Calculated properties

formula & symmetry & system & observed & theory & calculated smallest direct gap [eV] \\
\hline
TiSiO$_4$ & Cmmm & - & - & DFT-HSE06 & 2.683 \\
Bi2Al4O9 & Pbam & +1% uniaxial strain along [010] & - & DFT-PBE & 2.844 \\
Sc5Al3N8 & R-3m & at 12 GPa & - & PBE0 & 3.360 \\
Pb$_2$SSe & - & two-dimensional structure & - & DFT (LDA) & 1.183 \\
Cd$_6$S$_4$SeTe & P3m1 & - & - & HSEsol & 0.522 \\
Ge$_2$CO$_6$ & C2 & same cell size and shape as Si$_2$CO$_6$ & - & PBE0@PBE & 6.832 \\
CuAlMo2O8 & P2 & - & - & DFT-r2SCAN & 0.721 \\
MoWO$_6$ & P4mm & at p = 3 GPa & - & PBE0@PBE & 2.429 \\
LiCl & P63mc & - & LiCl (NaCl structure, Fm-3m): band gap = 9.5 eV (approximate value) & HSE06@PBE & 7.295 \\
Al$_2$InPAs$_2$ & Imm2 & ε$_{biax}$ = +2.4% in the (010) plane & - & GW (G0W0@PBE) & 1.655 \\
Sn$_3$GeSi$_2$N$_8$ & Pm & (100) in-plane biaxial strain of +1.5%, no out-of-plane cell relaxation & - & DFT-PBEsol & 1.106 \\
ScInO3 & R3c & at 6 GPa & - & DFT-HSE06 & 4.636 \\
rhombohedral TaBiBa$_2$O$_6$ & - & under uniaxial strain of +1% in the [0001] direction & TaBiBa2O6 (R-3): band gap = 3.2 eV (film, 40 nm, optical absorption) & DFT-PBE & 2.549 \\
Al$_6$N$_5$P & Cm & ε$_{biax}$ = -3% in the (001) plane & - & HSE06@PBE & 1.313 \\
GaYBa$_2$Te$_5$ & Cmc2$_1$ & under uniaxial strain of -1.2% in the [001] direction & unstrained GaYBa2Te5 (Cmc21): band gap = 1.08 eV (powder, diffuse reflectance) & HSE06@PBE & 0.903 \\
TaCuS$_3$ & Pnma & - & band gap = 1.24 eV (photoluminescence) & GLLB-SC & 0.956 \\
BaSrTi2O6 & Fm-3m & - & BaSrTi2O6 (alloy, Pm-3m): smallest direct gap = 3.96 eV (film, optical transmittance) & HSE03 & 2.941 \\
LiBr & I4/mmm & - & LiBr (NaCl structure, Fm-3m): band gap = 7.6 eV & HSE06@PBE & 5.986 \\
GeSi3 & P2/m & - & - & DFT (LDA) & 0.480 \\
spinel Al$_2$CdS$_4$ & Fd$\bar{3}$m & - & Al2CdS4 (tetragonal, I-4): band gap = 4.2 eV (approximate) & B3LYP & 4.018 \\
AlScO$_3$ & R3c & - & - & DFT-PBE & 4.758 \\
cubic perovskite ZrPbO$_3$ & - & - & - & revPBE & 2.519 \\
TiZrBa$_2$O$_6$ & P4/mmm & ε$_{biax}$ = -2.4% in the (110) plane & - & DFT-PBE & 2.364 \\
moissanite-6H (SiC) & - & - & SiC (cubic, F-43m): smallest direct gap = 6.0 eV (300 K) & DFT-PBE & 3.137 \\
Al$_2$GaBN$_4$ & Pm & at p = 6 GPa & - & DFT-PBE & 3.373 \\
LuYAl2O6 & P4/mmm & at 3 GPa & - & DFT-PBEsol & 3.567 \\
TaNbO5 & Cm & -0.75% biaxial strain in the (001) plane & - & DFT-PBE & 3.058 \\
Ge$_4$OS$_3$ & Pm & under uniaxial strain of -0.8% in the [010] direction & - & rev-vdW-DF2 & 1.407 \\
AlInO$_3$ & R3c & ε$_{biax}$ = +1% in the (0001) plane & - & PBE0@PBE & 4.419 \\
ZnGeCl$_6$ & - & two-dimensional structure & - & DFT-PBEsol & 2.428 \\
zinc-blende GaAs & - & at p = 3 GPa & GaAs (sphalerite, F-43m) at ambient pressure: band gap = 1.42 eV (298 K) & DFT-HSE06 & 1.619 \\
diamond (C) & - & - & smallest direct gap = 7.0 eV (diamond, approximate, optical spectrum threshold) & DFT-r2SCAN & 5.838 \\